Crystal; Space group; Case; experiment; Functional; Remark; Result
TaInSe2; P-6m2, No. 187; -; -; LAK; -; heat of formation -0.71 eV/atom
KTlSe2; I4/mcm, No. 140; -; -; optB88-vdW; -; heat of formation -0.69 eV/atom
HfFe2Sn; Fm-3m; -; -; DFT (r2SCAN); -; average volume per atom 14.6 Å^3/atom
InAlSe2; Cc, No. 9; -; -; DFT (LDA); -; average volume per atom 24.6 Å^3/atom
Fr3Cs3H2F4; C2/m, No. 12; -; -; DFT (PBEsol); without LO-TO splitting; highest optical phonon frequency at Γ 672 cm-1
L11-ordered AuCu; -; -; AuCu (Fm-3m): resistivity 14 μΩ cm (atomically disordered); DFT (PBEsol); -; ρ(300 K) 3.2 micro-ohm cm
BaSr3Ca4Sb4; Amm2; -; -; DFT (PBEsol); -; "speed of sound (shear waves, polycrystal) 2.385 km s⁻¹; elastic Debye temperature θD 242.2 K"
CsRb5Cl2Br4; C2/m, No. 12; -; -; DFT (LDA); doubtful: it includes the strain energy of another functional's geometry; mixing enthalpy with respect to Immm Cs3ClBr2 and Immm Rb3ClBr2 2.299 meV atom⁻¹
Rb2VCl3F; Immm, No. 71; under uniaxial strain of +2.4% in the [001] direction; -; mBEEF; not the ground state; net magnetic moment μ 0.43 μ_B/atom
NS; P2_1/c, No. 14; -; -; r2SCAN+D3(BJ); -; average volume per atom 16.7 Å^3/atom
MnNi4; Immm, No. 71; -; MnNi4 (alloy, Fm-3m): Young's modulus 191 GPa (nanoindentation); MACE-MPA-0 (machine-learned potential); -; "G_VRH 82.21 GPa; E_VRH 211.6 GPa; Poisson's ratio νH in the Hill approximation 0.287; speed of sound (longitudinal, polycrystalline) 5.683 km s⁻¹; speed of sound (shear waves, polycrystal) 3.105 km s⁻¹; elastic Debye temperature θD 459.6 K"
Pd2CuAl4; P4/mmm, No. 123; -; -; PET-MAD-S 1.6 (machine-learned potential); -; "G_VRH 52.31 GPa; E_VRH 137.7 GPa; c11 214.6 GPa; c12 52.86 GPa; c13 104.4 GPa; c33 172.3 GPa"